DFT results

1. orthorhombic HfGeO4 [No. 22]: PBE density ρ 6.913 g/cm³, mean distance to the closest neighbouring atom 1.950 Å, mean nearest-neighbour (NN) distance of hafnium for a coordination number of 6 2.070 Å
2. CsYZnTe3 [Cmcm]: PBE density ρ 4.927 g/cm³, mean distance to the closest neighbouring atom 2.961 Å, lattice parameter along the a axis 4.440 Å, lattice constant b 17.32 Å, c-axis lattice parameter 11.74 Å, mean nearest-neighbour (NN) distance of yttrium for a coordination number of 6 3.103 Å [measured: density = 5.229 g/cm³ (orthorhombic, 153 K, X-ray density), a = 4.386, b = 16.712, c = 11.61 Å (153 K, X-ray diffraction, on the paper's own axes)]
3. hexagonal MgAl7 [No. 187]: PBE density ρ 2.562 g/cm³, mean distance to the closest neighbouring atom 2.853 Å, lattice parameter along the a axis 5.758 Å, c-axis lattice parameter 4.812 Å, mean nearest-neighbour (NN) distance of magnesium for a coordination number of 12 2.911 Å, mean nearest-neighbour (NN) distance of aluminum for a coordination number of 12 2.900 Å
4. tetragonal Rb4AlGa3O8 [No. 115]: PBEsol density ρ 4.144 g/cm³, mean distance to the closest neighbouring atom 2.183 Å, lattice parameter along the a axis 5.840 Å, c-axis lattice parameter 8.294 Å, mean nearest-neighbour (NN) distance of aluminum for a coordination number of 4 1.740 Å, mean nearest-neighbour (NN) distance of gallium for a coordination number of 4 1.808 Å
5. Li4Cl3F [Pm-3m]: PBE density ρ 2.090 g/cm³, mean distance to the closest neighbouring atom 2.477 Å, lattice parameter along the a axis 4.955 Å, mean nearest-neighbour (NN) distance of fluorine for a coordination number of 6 2.477 Å, mean nearest-neighbour (NN) distance of chlorine for a coordination number of 6 2.477 Å
6. monoclinic Ge3Sn2Si3 [No. 8]: PBEsol density ρ 4.606 g/cm³, mean distance to the closest neighbouring atom 2.434 Å, lattice parameter along the a axis 13.59 Å, lattice constant b 4.090 Å, c-axis lattice parameter 7.108 Å, angle β between the conventional lattice vectors a and c 99.98 deg
7. tetragonal Sn2ZrTiO6 [No. 99]: PBE density ρ 5.473 g/cm³, mean distance to the closest neighbouring atom 2.008 Å, lattice parameter along the a axis 5.576 Å, c-axis lattice parameter 4.612 Å, mean nearest-neighbour (NN) distance of tin for a coordination number of 4 2.410 Å
8. Ga4Sb2AsP [P-42m]: r2SCAN density ρ 5.216 g/cm³, mean distance to the closest neighbouring atom 2.481 Å, lattice parameter along the a axis 5.841 Å, c-axis lattice parameter 5.863 Å, mean nearest-neighbour (NN) distance of arsenic for a coordination number of 4 2.495 Å, mean nearest-neighbour (NN) distance of antimony for a coordination number of 4 2.608 Å
9. orthorhombic GaAl2AsP2 [No. 44]: PBE density ρ 3.318 g/cm³, mean distance to the closest neighbouring atom 2.399 Å, lattice parameter along the a axis 3.948 Å, lattice constant b 11.84 Å, c-axis lattice parameter 5.578 Å, mean nearest-neighbour (NN) distance of phosphorus for a coordination number of 4 2.392 Å
10. trigonal Mg2CdZn3S3Se3 [No. 157]: PBE density ρ 4.013 g/cm³, mean distance to the closest neighbouring atom 2.463 Å, lattice parameter along the a axis 7.010 Å, c-axis lattice parameter 6.711 Å, mean nearest-neighbour (NN) distance of magnesium for a coordination number of 4 2.512 Å, mean nearest-neighbour (NN) distance of cadmium for a coordination number of 4 2.604 Å
11. cubic BaSrTi2O6 [No. 225]: PBE density ρ 5.468 g/cm³, mean distance to the closest neighbouring atom 2.157 Å, lattice parameter along the a axis 7.970 Å, mean nearest-neighbour (NN) distance of strontium for a coordination number of 12 2.818 Å, mean nearest-neighbour (NN) distance of barium for a coordination number of 12 2.818 Å
12. monoclinic Co2NiPtSi8 [No. 10]: PBE density ρ 5.988 g/cm³, mean distance to the closest neighbouring atom 2.327 Å, lattice parameter along the a axis 6.724 Å, lattice constant b 3.855 Å, c-axis lattice parameter 6.772 Å, angle β between the conventional lattice vectors a and c 109.6 deg
13. monoclinic Be2Zn4Te3Se3 [No. 8]: PBEsol density ρ 5.362 g/cm³, mean distance to the closest neighbouring atom 2.394 Å, lattice parameter along the a axis 17.59 Å, lattice constant b 4.032 Å, c-axis lattice parameter 8.077 Å, angle β between the conventional lattice vectors a and c 103.5 deg
14. trigonal NaLi5Sb2 [No. 156]: PBEsol density ρ 2.981 g/cm³, mean distance to the closest neighbouring atom 2.763 Å, lattice parameter along the a axis 4.725 Å, c-axis lattice parameter 8.676 Å, mean nearest-neighbour (NN) distance of sodium for a coordination number of 9 3.113 Å, mean nearest-neighbour (NN) distance of lithium for a coordination number of 9 2.985 Å
15. tetragonal Lu2VAsO8 [No. 119]: PBEsol density ρ 6.636 g/cm³, mean distance to the closest neighbouring atom 1.791 Å, lattice parameter along the a axis 6.981 Å, c-axis lattice parameter 6.201 Å, mean nearest-neighbour (NN) distance of arsenic for a coordination number of 4 1.696 Å, mean nearest-neighbour (NN) distance of vanadium for a coordination number of 4 1.706 Å
16. monoclinic In8SeS7 [No. 8]: PBEsol density ρ 5.452 g/cm³, mean distance to the closest neighbouring atom 2.526 Å, lattice parameter along the a axis 8.770 Å, lattice constant b 7.930 Å, c-axis lattice parameter 10.71 Å, angle β between the conventional lattice vectors a and c 90.13 deg
17. monoclinic Hf2ZrTiS2Se6 [No. 8]: r2SCAN+D3(BJ) density ρ 6.023 g/cm³, mean distance to the closest neighbouring atom 2.582 Å, lattice parameter along the a axis 25.18 Å, lattice constant b 3.677 Å, c-axis lattice parameter 6.364 Å, angle β between the conventional lattice vectors a and c 104.6 deg
18. monoclinic AlGa2BNP3 [No. 6]: PBEsol density ρ 3.800 g/cm³, mean distance to the closest neighbouring atom 1.967 Å, lattice parameter along the a axis 6.144 Å, lattice constant b 3.479 Å, c-axis lattice parameter 6.173 Å, angle β between the conventional lattice vectors a and c 109.8 deg
19. orthorhombic In5AlAs5P [No. 25]: r2SCAN density ρ 5.167 g/cm³, mean distance to the closest neighbouring atom 2.561 Å, lattice parameter along the a axis 4.235 Å, lattice constant b 12.77 Å, c-axis lattice parameter 5.981 Å, mean nearest-neighbour (NN) distance of phosphorus for a coordination number of 4 2.521 Å
20. monoclinic Sc3In3Y2N8 [No. 6]: r2SCAN density ρ 6.261 g/cm³, mean distance to the closest neighbouring atom 2.299 Å, lattice parameter along the a axis 5.730 Å, lattice constant b 3.305 Å, c-axis lattice parameter 10.92 Å, angle β between the conventional lattice vectors a and c 99.46 deg
21. tetragonal Ba4F4BrClI2 [No. 107]: PBEsol density ρ 5.221 g/cm³, mean distance to the closest neighbouring atom 2.884 Å, lattice parameter along the a axis 6.297 Å, c-axis lattice parameter 15.95 Å, mean nearest-neighbour (NN) distance of bromine for a coordination number of 8 3.395 Å, mean nearest-neighbour (NN) distance of chlorine for a coordination number of 8 3.273 Å
22. monoclinic In6Ga2P6AsSb [No. 8]: PBE density ρ 4.751 g/cm³, mean distance to the closest neighbouring atom 2.517 Å, lattice parameter along the a axis 27.59 Å, lattice constant b 4.217 Å, c-axis lattice parameter 7.303 Å, angle β between the conventional lattice vectors a and c 95.25 deg
23. triclinic Hf2Zr2S4TeSe3 [No. 1]: PBEsol density ρ 4.631 g/cm³, mean distance to the closest neighbouring atom 2.451 Å, lattice parameter along the a axis 6.758 Å, lattice constant b 6.760 Å, c-axis lattice parameter 8.377 Å, mean nearest-neighbour (NN) distance of selenium for a coordination number of 2 2.516 Å
24. hexagonal ZrCo6Si6 [No. 191]: LDA density ρ 6.853 g/cm³, mean distance to the closest neighbouring atom 2.331 Å, lattice parameter along the a axis 4.812 Å, c-axis lattice parameter 7.409 Å, mean nearest-neighbour (NN) distance of silicon for a coordination number of 6 2.368 Å
25. cubic Ta3NbC4 [No. 221]: r2SCAN density ρ 12.74 g/cm³, mean distance to the closest neighbouring atom 2.233 Å, lattice parameter along the a axis 4.467 Å, mean nearest-neighbour (NN) distance of tantalum for a coordination number of 6 2.233 Å, mean nearest-neighbour (NN) distance of niobium for a coordination number of 6 2.233 Å
26. CsGeBr3 [I4/mcm]: PBE density ρ 4.193 g/cm³, mean distance to the closest neighbouring atom 3.034 Å, lattice parameter along the a axis 7.930 Å, c-axis lattice parameter 11.21 Å, mean nearest-neighbour (NN) distance of germanium for a coordination number of 6 2.804 Å
27. tetragonal MgNiO2 [No. 123]: PBEsol density ρ 5.382 g/cm³, mean distance to the closest neighbouring atom 2.061 Å, mean nearest-neighbour (NN) distance of magnesium for a coordination number of 6 2.070 Å, mean nearest-neighbour (NN) distance of nickel for a coordination number of 6 2.070 Å
28. monoclinic CoNb2O6 [No. 12]: PBEsol density ρ 5.273 g/cm³, mean distance to the closest neighbouring atom 1.865 Å, lattice parameter along the a axis 9.752 Å, lattice constant b 3.730 Å, c-axis lattice parameter 6.493 Å, angle β between the conventional lattice vectors a and c 114.7 deg [measured: CoNb2O6 (Pbcn): density = 5.56 g/cm³]
29. trigonal Mg4SnSi3N8 [No. 156]: PBEsol density ρ 3.700 g/cm³, mean distance to the closest neighbouring atom 1.827 Å, lattice parameter along the a axis 6.331 Å, c-axis lattice parameter 5.330 Å, average Si nearest-neighbor distance 1.650 Å, average Sn nearest-neighbor distance 1.977 Å
30. L12 FeCu3: PBEsol (remark: not the ground state) density ρ 8.900 g/cm³, mean distance to the closest neighbouring atom 2.533 Å, lattice parameter along the a axis 3.583 Å, mean nearest-neighbour (NN) distance of copper for a coordination number of 12 2.533 Å, mean nearest-neighbour (NN) distance of iron for a coordination number of 12 2.533 Å
31. monoclinic TiPdPt2Si3Ge [No. 6]: PBEsol density ρ 9.483 g/cm³, mean distance to the closest neighbouring atom 2.454 Å, lattice parameter along the a axis 5.580 Å, lattice constant b 3.557 Å, c-axis lattice parameter 6.188 Å, angle β between the conventional lattice vectors a and c 90.55 deg
32. rhombohedral SrYTiB2O7 [No. 146]: PBEsol density ρ 2.958 g/cm³, mean distance to the closest neighbouring atom 1.603 Å, lattice parameter along the a axis 5.146 Å, c-axis lattice parameter 26.29 Å, mean nearest-neighbour (NN) distance of titanium for a coordination number of 4 1.912 Å, mean nearest-neighbour (NN) distance of yttrium for a coordination number of 4 2.138 Å